| compound | space group | case | experiment | functional | remark | result |
|---|---|---|---|---|---|---|
| γ-Ge3N4 | Fd-3m | S substituting for N, 1 in 16 | - | DFT-PBEsol | doubtful | substitutional energy 2.49 eV |
| Al12P9Sb2As | Cm | neutral P vacancy (site 4 of 6), 24-atom cell | - | DFT (r2SCAN) | - | average displacement of first-nearest-neighbor atoms away from the defect site -0.068 angstrom; maximum host-atom displacement 0.507 angstrom |
| Mg3ZnSi4N8 | No. 1 | - | - | BLYP | - | formation enthalpy -1.23 eV atom⁻¹ |
| ordered Ta0.25Nb0.75 | No. 225 | (110) surface plane, 6.9 Å thick film | - | DFT-PBE | - | work function φ 4.65 eV |
| In3Sn2 | No. 12 | (110) surface plane, 4.6 Å thick film | - | DFT-PBE | - | work function φ 4.22 eV |
| HfO2 | - | (100) film, about 9 Å thick, with Ti for the outermost Hf | - | DFT-PBE | - | E_vac − E_CBM 4.26 eV |
| ordered WSe1.5S0.5 | No. 8 | isolated sheet, 1 layer thick | - | MACE-MPA-0+D3(BJ) (machine-learned potential) | - | formation enthalpy -0.58 eV atom⁻¹ |
| W3MoO12 | Cm | - | - | DFT (LDA) | doubtful: it includes the strain energy of another functional's geometry | formation enthalpy -2.40 eV atom⁻¹ |
| stannous oxide | No. 31 | isolated sheet, 4 layers thick | SnO (P4/nmm): ionisation energy = 4.65 eV (film, p-type, measured in air, photoelectron spectroscopy in air) | DFT (r2SCAN) | - | ionization potential (IP) 5.22 eV |
| H4NBr | P-43m | - | H4NBr (solid, Pm-3m): formation enthalpy = -0.4678 eV/atom (298 K) | DFT-PBEsol | - | formation enthalpy -0.65 eV atom⁻¹ |
| Ge2BiSbTe5 | Cm | - | - | DFT-PBEsol | - | shortest interatomic distance 2.735 angstrom |
| Li2NbBiO6 | R-3 | (11-20) surface, 5.2 Å film | - | BLYP | - | ionization potential (IP) 6.47 eV |
| HfTiO4 | P21/m | (010) surface, 3.6 Å film | - | LDA+U | - | E_vac − E_CBM 4.09 eV |
| CaNi2As2 | No. 139 | (100) surface plane, 4.1 Å thick film | - | MACE-MPA-0 (machine-learned potential) | - | specific surface energy 0.79 J m⁻² |
| akimotoite (magnesium metasilicate) | - | (0001) surface plane, 13.7 Å thick film | - | rigid-ion Morse (force field) | - | specific surface energy 1.51 J m⁻² |
| CuPt-ordered In2SbAs | R3m | (11-20) surface, 4.5 Å film | - | DFT-PBE | - | ionization potential (IP) 4.95 eV |
| L12 Fe3Ge | - | (111) surface plane, 8.3 Å thick film | - | DFT-PBEsol | - | specific surface energy 1.85 J m⁻² |
| In3GaAl2As2Sb4 | Cm | - | - | MACE-MPA-0 (machine-learned potential) | - | polycrystalline longitudinal elastic wave velocity v_l 3.973 km s⁻¹; isotropic aggregate V_S 2.137 km s⁻¹; Debye temperature Θ_D from the average sound velocity 226.9 K |
| beta-chromic phosphate | - | - | ordered moment = 2.55 μB (for Cr, give or take 0.1, at 5 K, by neutron diffraction, on a powder) | DFT (r2SCAN) | not the ground state | largest atomic spin magnetic moment 2.862 Bohr magnetons |
| Na3LiNb4O12 | R3 | - | - | SevenNet-l3i5 (machine-learned potential) | - | isotropic aggregate V_S 2.458 km s⁻¹; Debye temperature Θ_D from the average sound velocity 356.9 K |
| cubic gallium(III) nitride | - | (110) surface plane, 8.0 Å thick film | bulk GaN (zincblende, F-43m): band gap = 3.27 eV (direct) | PBE0@PBE | - | computed band gap 3.43 eV |
| GeSSe | - | sheet, under -1% of biaxial strain in its plane | - | hybrid DFT (HSE06) | - | computed widest gap in the density of states around E_F 0.501 eV; computed energy gap between occupied and unoccupied states 0.501 eV |
| Fe3Ga | - | (110) slab, ~8 Å thick, outermost Fe replaced by Ru | - | DFT-PBEsol | - | work function φ 4.77 eV |
| InAlO3 | No. 160 | (11-20) surface plane, 4.9 Å thick film | - | WC | - | ionization potential (IP) 6.13 eV |